1. ZrV$_{2}$S$_{4}$Se$_{2}$ (No. 164), under biaxial strain of -0.75% in the (0001) plane: HSE06 hybrid DFT (remark: doubtful) calculated bandgap energy 0.37 eV
2. HfTa2W3 (P-3m1): DFT-LDA density of electronic states g(E) within roughly 0.2 eV on either side of the Fermi level 0.999 states/eV per atom
3. yttrium indium gallium nitride YIn$_{6}$GaN$_{8}$ (No. 156): r2SCAN meta-GGA calculated bandgap energy 0.49 eV
4. SnSi$_{2}$Ge$_{3}$ (No. 8), under biaxial strain of -1% in the (001) plane: r2SCAN meta-GGA frequency of the lowest Γ-point optical mode (negative values denote imaginary frequencies) 70.38 cm-1
5. CaV2O6 (C2/m): DFT (PBEsol) (remark: without LO-TO splitting) maximum zone-center phonon frequency (no LO-TO splitting) 995 cm-1 [experiment: highest zone-centre phonon 958 cm⁻¹ (powder, Raman spectroscopy)]
6. Sn$_{2}$GeSTe$_{2}$ (No. 8): PET-OMat-S (machine-learned potential) average volume per atom 29.0 Å3/atom
7. In$_{4}$SbP$_{3}$ (No. 215): mBJ calculated bandgap energy 0.78 eV
8. ScSn2TaO6 (Amm2): SCAN calculated smallest direct gap 2.864 eV